Computed values

AgCoCaGe$_{2}$ (F222)
functional: LDA
electronic DOS in a window of about ±0.4 eV centered on the Fermi energy: 0.746 states/eV per atom
spin polarisation of the electronic states near the Fermi level: -17.97 %
largest local spin magnetic moment μ$_{spin}$: 0.623 Bohr magnetons

Mn$_{3}$B$_{4}$ (Immm)
functional: r²SCAN
electronic DOS in a window of about ±0.4 eV centered on the Fermi energy: 0.302 states/eV per atom
spin polarisation of the electronic states near the Fermi level: 3.10 %
highest Γ-point phonon frequency of the simulation cell: 882.0 1/cm
largest local spin magnetic moment μ$_{spin}$: 2.526 Bohr magnetons
experiment: ordered moment = 2.92 μB (for Mn, the larger of two Mn sites' saturated moments, by neutron diffraction)

HfGe (Pnma)
functional: HSE
electronic DOS in a window of about ±0.4 eV centered on the Fermi energy: 0.214 states/eV per atom

Hf$_{2}$AlY$_{3}$N$_{4}$ (Cm)
functional: HSEsol
electronic DOS in a window of about ±0.4 eV centered on the Fermi energy: 0.324 states/eV per atom

InHf$_{2}$N$_{2}$ (P2/m)
functional: HSE06+D3(BJ)
electronic DOS in a window of about ±0.4 eV centered on the Fermi energy: 0.229 states/eV per atom
highest Γ-point phonon frequency of the simulation cell: 666.6 1/cm

In$_{2}$Ni (Fm-3m)
functional: MS2
remark: doubtful
electronic DOS in a window of about ±0.4 eV centered on the Fermi energy: 0.413 states/eV per atom

BaRh2Zn (C2/m)
functional: LDA
electronic DOS in a window of about ±0.4 eV centered on the Fermi energy: 0.800 states/eV per atom

Nb$_{2}$MoTaTi$_{2}$C$_{6}$ (C2)
functional: rMS-RPBEl
electronic DOS in a window of about ±0.4 eV centered on the Fermi energy: 0.331 states/eV per atom